First-principles data

formula	space group	case	experimental value	method	remark	volume [Å3/atom]
TaNb2W3	P4/mmm, #123	-	-	vdW-DF2	-	18
TaV2MoP4	Pmm2, #25	-	-	GGA-PBEsol	-	14
rock-salt magnesia	-	+1% [111] uniaxial strain	unstrained MgO (Fm-3m): volume = 9.33 Å³/atom (298 K, diffraction)	GGA-PBEsol	-	9
niobium iron antimonide (NbFeSb)	F-43m, #216	-1% (001) biaxial strain	-	GGA-PBEsol	-	17
AlB6N4P3	R3m, #160	-	-	MACE-MPA-0 (machine-learned potential)	-	9
beryllium telluride (BeTe)	P4_2/mnm, #136	at 1 GPa	-	PET-OMat-S (machine-learned potential)	-	23
WFe3Si2	P4/mmm, #123	+1.5% [100] uniaxial strain	-	HSE12	-	11
MgCdSi2As4	I-4, #82	-	-	PET-MAD-S 1.6 (machine-learned potential)	-	24
MgCd4S2Se3	R3m	-4.5% uniaxial strain along [0001]	-	HSE06 hybrid DFT	-	26
NaCN	Pnma	-	-	GGA-PBEsol	-	26
InGa5Sb6	R3, #146	+2% (0001) biaxial strain	-	rMS-RPBEl	-	31
AgMg2AlSe4	I-42m, #121	-	-	r2SCAN meta-GGA	-	25
V3O4	I4/mmm, #139	-	-	N12	doubtful	9
Ca2IrCuC	P4/mmm, #123	-	-	HSE06 hybrid DFT	-	20
Mg4SiGeO8	F-43m, #216	-	-	MACE-MPA-0+D3(BJ) (machine-learned potential)	-	10
Zn5CdTe6	P31m, #157	-	-	rMS-RPBEl	-	30
RbYTe2	R-3m, #166	-	-	GGA-PBEsol	-	36
cadmium nitride (Cd3N2)	R-3c, #167	-	-	SevenNet-0 (machine-learned potential)	-	16
Zr2PbAsTe2	P-4m2, #115	-	-	vdW-DF3-opt1	-	24
CdThBr6	C2/m, #12	-	-	PET-MAD-S 1.6+D3(BJ) (machine-learned potential)	-	34
Ag6TeSe6	R-3m	-	-	SevenNet-l3i5 (machine-learned potential)	-	25
CaPtSi2	P6_3/mmc, #194	-	-	GGA-PBEsol	-	18
ZrAuCu4	F-43m, #216	-1.6% (111) biaxial strain	-	GGA-PBEsol	-	13
Hf2PtS4Te2	Cm, #8	-	-	r2SCAN+D3(BJ)	-	24
β-strontium cyanamide	-	-	volume = 17.12 Å³/atom (293 K, diffraction)	HSE06 hybrid DFT	-	17
silver cyanide (AgCN)	P6mm, #183	-	-	HSE06+D3	-	20
zinc(II) sulfide (ZnS)	P6_222, #180	-	ZnS (4-layer polytype, P63mc): volume = 19.81 Å³/atom (diffraction)	r2SCAN+rVV10	-	18
Zr2Si2TeSe	P4mm, #99	+1% (110) biaxial strain	-	r2SCAN meta-GGA	-	21
body-centered cubic sodium	-	-0.75% (111) biaxial strain	unstrained Na (Im-3m): volume = 39.49 Å³/atom (293 K, diffraction)	GGA-PBEsol	doubtful: the k-mesh, or the interpolation on it, may be too coarse	36
Ag2ZnPbS4	I-4, #82	-	-	r2SCAN meta-GGA	-	24
Al5AsSb4	Imm2, #44	at 0.5 GPa	-	GGA-PBEsol	-	28
In3AlPAs3	R3m, #160	-	-	HSE06 hybrid DFT	-	26